{"compound": "LiFeAl2O6", "space_group": "C2/m, no. 12", "method": "DSH", "remark": "not the ground state", "largest atomic spin magnetic moment [Bohr magnetons]": 3.674}
{"compound": "MnHfSb2 (10-10) surface", "space_group": "P-3m1, no. 164", "system": "3.4 Å thick", "method": "r2SCAN", "density of states N(E) averaged over approximately EF ± 0.2 eV [states/eV per atom]": 0.327, "DOS spin polarization near EF [%]": 50.47, "largest atomic spin magnetic moment [Bohr magnetons]": 3.847}
{"compound": "RhZn2Ga", "space_group": "P63/mmc, no. 194", "method": "HSE12s", "calculated Eg [eV]": 0.00}
{"compound": "Ga5P2Sb3 (010) surface", "space_group": "Imm2, no. 44", "system": "10.3 Å thick", "experiment": "GaP0.40Sb0.60 (alloy, zinc blende, F-43m): band gap = 1.04 eV (film, 300 K, spectroscopic ellipsometry)", "method": "HSE06", "calculated Eg^dir [eV]": 1.183}